RhCrTi2 [P4/mmm, No. 123] | r2SCAN (remark: the magnetic order is undecided) | largest atomic magnetic moment: 1.62 μ_B | magnetisation μ_0M: 0.17 T | modulus of the electron spin polarization P(E_F): 60 % | energy change from FM to the most stable non-FM ordering: -1 meV per magnetic atom
wolframite-type VInO4 [P2/c, No. 13] | r²SCAN+rVV10 | formation energy from the elements: -2.28 eV atom⁻¹
DyMn2SiC [Cmcm], (112) surface | the study of adsorption in BEEF-vdW (on RPBE's structures) | BEEF-vdW error estimate for E_ads(H): 0.11 eV | BEEF-vdW error estimate for E_ads(N): 0.33 eV | BEEF-vdW ensemble uncertainty in the adsorption energy difference between H and N: 0.24 eV
Ir6MoTi [Fm-3m, No. 225], neutral missing Ti atom (v_Ti), Ti-rich | r2SCAN | ΔE_f: 4.92 eV
HfSiTe [P4/nmm, No. 129] | r²SCAN+rVV10 | magnetic moment: 0.00 μB per atom
Co(C5H3ON4)(N3)·H2O [P21/c] | HSE06 | calculated lowest direct bandgap: 3.37 eV
ZnYCsTe3 [Cmcm, No. 63] | the study of doping limits (r²SCAN+rVV10, against HSE06's band edges) | upper limit of the Fermi level under n-type doping, measured down from the CBM: 0.34 eV | p-type doping limit relative to the valence band maximum: -0.40 eV | lower of the n-type and p-type doping limits: -0.40 eV
InAsO3 [Pnma, No. 62] | DD-RSH-CAM with spin-orbit coupling | calculated electronic band gap: 4.09 eV
Mg2SiO4 [Fd-3m] | r²SCAN0 | calculated lowest direct bandgap: 8.54 eV | volumetric mass density: 3.63 g/cm^3 | E_hull (compound itself excluded from the hull): 52 meV atom⁻¹ [observed: density = 3.55 g/cm³ (ringwoodite (γ, spinel)); Mg2SiO4 (Pnma): optical gap = 8.4 eV (optical absorption and reflectivity)]
ZrSe2 [P-3m1, No. 164] | HSE06 with spin-orbit coupling | calculated electronic band gap: 0.55 eV [observed: band gap = 1.18 eV]
Ta2SrBa3O9 (01-12) [P-3m1, No. 164] | r2SCAN | energy of adsorption of H2O at a metal or metalloid ion site: -1.08 eV | energy of adsorption of NH3 at a metal or metalloid ion site: -0.95 eV | H2O adsorption energy minus NH3 adsorption energy on a metal/metalloid cation: -0.13 eV
tetragonal RuTa, compare: elements | RPBE | GGA-RPBE atomic volume: 16.23 A^3/atom | formation energy computed using the RPBE functional: -0.315 eV atom⁻¹ [observed: volume = 15.37 Å³/atom (diffraction)]